First-principles data

L12 lanthanum tristannide (Pm-3m, no. 221); PBE; calculated band gap 0.0 eV; vs experiment: band gap = 0 eV (a metal, no gap)
schafarzikite-type zinc antimonite; HSE06; calculated band gap 3.6 eV
Cu2ZrTe3 (C2/m); r2SCAN+rVV10; calculated band gap 0.0 eV
chalcopyrite CuBSe2; r2SCAN; calculated band gap 1.7 eV
magnesium sulfate (MgSO4) (R-3c, no. 167); DD-r2SCANH; calculated band gap 10.3 eV
sodium thioarsenate (Na3AsS4) (P-42_1c, no. 114); r2SCAN; calculated band gap 1.9 eV
RbBaAl3Si (P4/nmm, no. 129); r2SCAN; calculated band gap 0.0 eV
ordered IrGa0.25Al0.75 (I4/mmm, no. 139); r2SCAN; calculated band gap 0.0 eV
double perovskite barium magnesium tungstate (Fm-3m, no. 225); HSE06; calculated band gap 4.3 eV
SmPt2Si2 (P4/nmm); r2SCAN (remark: 4f levels left out); calculated band gap 0.0 eV; vs experiment: band gap = 0 eV (a metal, no gap)
Rb2BeSiO4 (F-43m, no. 216); GW (G0W0 from r2SCAN); calculated band gap 7.9 eV
KAgBr3 (R-3c); r2SCAN+rVV10; calculated band gap 0.0 eV